DFT results

HSE06@PBE predicts that the sodium mercury oxide Na2HgO2 in No. 139 (P = 2.5 GPa) has a calculated smallest direct gap of 3.082 eV.
DFT (PBEsol) predicts that BeO in P42/mnm has a calculated smallest direct gap of 7.138 eV. In the lab, BeO (wurtzite, P63mc) shows a band gap of 10.6 eV.
HSE06@PBE predicts that cassiterite (SnO2) (uniaxial strain ε = +0.5% along [001]) has a calculated smallest direct gap of 2.688 eV. Experimentally, unstrained SnO2 (rutile, P42/mnm) has a band gap of 3.59 eV (direct forbidden).
r2SCANh gives rock-salt SrS in Fm-3m (+1.5% shear strain between [001] and [110]) a calculated smallest direct gap of 3.906 eV. Experiment gives unstrained SrS (NaCl structure, Fm-3m) a smallest direct gap of 4.83 eV (2 K, at X).
PBE0@PBE gives BGa2AlN4 in P-42m a calculated smallest direct gap of 4.971 eV.
r2SCAN meta-GGA predicts that ordered Mg0.5Zn0.5O in No. 123 (applied [001]–[100] shear of +4.5%) has a calculated smallest direct gap of 3.494 eV. In the lab, Mg0.5Zn0.5O (alloy, P63mc) shows a band gap of 4.5 eV (film).
DFT-LDA predicts that Li2ZrN2 in P-3m1 (+1.6% biaxial strain in the (0001) plane) has a calculated smallest direct gap of 2.478 eV.
GW (G0W0@PBEsol) predicts that B2NP in No. 115 has a calculated smallest direct gap of 1.327 eV.
GW (G0W0@PBE) gives lithium niobite (LiNbO2) a calculated smallest direct gap of 2.443 eV.
GW (G0W0@PBE) gives zinc-blende AlP (biaxial ε∥ = -1.5%, (001) plane) a calculated smallest direct gap of 4.278 eV. Measurements on unstrained AlP (zincblende, F-43m) find a smallest direct gap of 3.62 eV (300 K, excitonic gap, photoluminescence).
HSE03 gives zinc-blende AlAs (biaxial ε∥ = +0.75%, (110) plane) a calculated smallest direct gap of 2.527 eV. In experiments on unstrained AlAs (F-43m), the smallest direct gap is 3.02 eV (298 K, at zone centre).
GW (G0W0@LDA) gives brucite (MgH2O2) (biaxial ε∥ = +3%, (0001) plane) a calculated smallest direct gap of 7.293 eV.
GW (G0W0@PBE) gives rock-salt PbTe in Fm-3m (+1.5% biaxial strain in the (001) plane) a calculated smallest direct gap of 1.099 eV. In the lab, unstrained PbTe (rocksalt, Fm-3m) shows a smallest direct gap of 0.32 eV (300 K, direct).
GW (G0W0@PBE) gives antifluorite Li2Se in No. 225 (biaxial ε∥ = -1%, (111) plane) a calculated smallest direct gap of 5.135 eV.
PBEsol+SOC predicts that rock-salt BaS in Fm-3m (at 1 GPa) has a calculated smallest direct gap of 1.980 eV. In the lab, BaS (NaCl structure, Fm-3m) at ambient pressure shows a smallest direct gap of 3.94 eV (2 K, at X).
DFT (PBEsol) gives NaZnAs in P4/nmm a calculated smallest direct gap of 0.434 eV.
HSE06@PBE predicts that In2GaP2As in I-4m2 has a calculated smallest direct gap of 1.130 eV.
HSE06@PBE gives GaAl2BN4 in No. 121 (biaxial ε∥ = +0.8%, (100) plane) a calculated smallest direct gap of 4.320 eV.
r2SCAN meta-GGA gives wurtzite ZnO (+3.6% biaxial strain in (0001), no Poisson relaxation) a calculated smallest direct gap of 1.150 eV. As measured, unstrained ZnO (wurtzite, P63mc) has a band gap of 3.2 eV.
GW (G0W0@PBE) gives diamond cubic Si a calculated smallest direct gap of 3.181 eV. When it is measured, the smallest direct gap is 3.4 eV (300 K).
GW (G0W0@PBE) predicts that the magnesium antimonide Mg3Sb2 in No. 164 has a calculated smallest direct gap of 1.673 eV.
DFT (PBEsol) predicts that delafossite CuGaO2 in R-3m (at 10 GPa) has a calculated smallest direct gap of 1.937 eV. Experimentally, CuGaO2 (Pna21) has an optical gap of 1.47 eV (at an unstated temperature, by diffuse reflectance, on a powder).
DFT (PBEsol) predicts that cubic BAs in No. 216 (biaxial ε∥ = -1.5%, (001) plane) has a calculated smallest direct gap of 3.166 eV. In the lab, unstrained BAs (F-43m) shows a smallest direct gap of 4.12 eV (298 K, ellipsometry).
GW (G0W0@PBE) predicts that rock-salt CaS (uniaxial strain ε = +2% along [001]) has a calculated smallest direct gap of 4.993 eV. Experimentally, unstrained CaS (NaCl type, Fm-3m) has a smallest direct gap of 5.34 eV (single crystal, 2 K, direct gap at X point).
TPSS gives magnesite (MgCO3) in R-3c (+0.5% biaxial strain in the (0001) plane) a calculated smallest direct gap of 5.804 eV.
GW (G0W0@PBEsol) predicts that rock-salt CaSe in Fm-3m (+1% biaxial strain in the (001) plane) has a calculated smallest direct gap of 4.581 eV. In the lab, unstrained CaSe (Fm-3m) shows a smallest direct gap of 4.9 eV.
HSE06@PBE gives the calcium zinc nitride Ca2ZnN2 in No. 139 (biaxial ε∥ = -0.8%, (001) plane) a calculated smallest direct gap of 2.004 eV. As measured, unstrained Ca2ZnN2 (crystalline Ca2ZnN2, I4/mmm) has a smallest direct gap of 1.9 eV (powder).
HSE06 hybrid DFT gives griceite (LiF) (P = 6 GPa) a calculated smallest direct gap of 12.32 eV. In experiments on LiF (Fm-3m) at ambient pressure, the band gap is 13.6 eV (direct, at zone centre).
GW (G0W0@PBE) predicts that ordered Ge0.25Si0.75 in No. 156 (+1.6% biaxial strain in (0001), no Poisson relaxation) has a calculated smallest direct gap of 1.027 eV.
r2SCAN meta-GGA gives beta-cristobalite SiO2 in No. 122 (biaxial ε∥ = +0.75%, (001) plane) a calculated smallest direct gap of 6.479 eV. In experiments on unstrained SiO2 (P42/mnm), the optical gap is 8.75 eV (single crystal, 290 K, optical absorption threshold).
HSE06 hybrid DFT predicts that wurtzite InN in P63mc (at 1.5 GPa) has a calculated smallest direct gap of 0.773 eV. Measurements on InN (P63mc) at ambient pressure find a band gap of 0.68 eV (300 K, direct).
GW (G0W0@PBEsol) predicts that K2Te in Fm-3m (+2% biaxial strain in the (001) plane) has a calculated smallest direct gap of 3.614 eV.